Calculated properties

At the LDA level, trigonal ScGe$_{2}$SbTe$_{5}$ [P3m1, trigonal] (under uniaxial strain of +0.8% in the [1-100] direction) shows an elastic strain energy of 0.405 meV atom⁻¹ and a uniaxial stress (tension positive) of 0.561 GPa.

At the MACE-MPA-0 (machine-learned potential) level, orthorhombic ZrNb$_{2}$CN$_{2}$ [Immm, orthorhombic] shows a lowest zone-centre optic mode frequency (negative when imaginary) of 100.8 1/cm.

According to LDA, wurtzite aluminum antimonide (under biaxial strain of +2.25% in the (0001) plane, other dimensions fixed) (remark: doubtful) has an average ε$_{∞}$ of 12.03. Experiment gives unstrained AlSb (cubic, F-43m) an electronic permittivity of 10.2.

According to PBE, tetragonal AgLi$_{2}$F$_{3}$ [I4/mmm, tetragonal] has a ρ of 4.051 g/cm³, a mean nearest-neighbor separation of 2.010 Å, a lattice parameter a of 3.352 Å, a c of 13.04 Å and a mean bond length between the Ag site and its 6 nearest neighbours of 2.378 Å.

According to PBE, rutile-type zirconia (+3.6% (001) biaxial strain) (remark: without LO-TO splitting) has an ω$_{max}$(Γ) of 691 1/cm. In experiments on unstrained ZrO2 (monoclinic, P21/c), the highest zone-centre phonon is 757 cm⁻¹ (highest Raman-active mode, Raman spectroscopy).

At the PBEsol level, rhombohedral ordered Cd$_{0.75}$Zn$_{0.25}$S$_{0.75}$Se$_{0.25}$ [R3m, rhombohedral] (+2.4% (10-10) biaxial strain) shows a lowest zone-centre optic mode frequency (negative when imaginary) of 51.55 1/cm.

According to PBE, L10 NiFe [P4/mmm, tetragonal] (+3% (100) biaxial strain) has a net magnetization of 1.60 μB per atom. In experiments on unstrained NiFe (alloy, Fm-3m), the saturation moment per atom is 1.64 μB (magnetic induction).

At the MACE-MPA-0+D3(BJ) (machine-learned potential) level, wurtzite aluminum phosphide (under biaxial strain of -3.6% in the (11-20) plane, other dimensions fixed) (remark: without LO-TO splitting) shows an ω$_{max}$(Γ) of 469 1/cm.

At the HSE06 level, trigonal Al$_{3}$P$_{2}$As [P3m1, trigonal] shows a calculated bandgap of 2.10 eV.

At the PET-MAD-S 1.6 (machine-learned potential) level, tetragonal ordered Sc$_{0.5}$Ga$_{0.375}$Al$_{0.125}$N [P-4, tetragonal] shows a lowest zone-centre optic mode frequency (negative when imaginary) of 142.7 1/cm.

At the PBEsol level, rhombohedral GeTi$_{3}$O$_{8}$ [R3m, rhombohedral] (+3.6% (0001) biaxial strain) shows an electron effective mass m* of 1.36 m0.

According to PBE, monoclinic Au$_{2}$BiSbS$_{4}$ [Cc, monoclinic] (under uniaxial strain of +1.5% in the [001] direction) has a mean nearest-neighbor separation of 2.395 Å and a shortest Bi–X distance (X in the first shell) of 2.541 Å.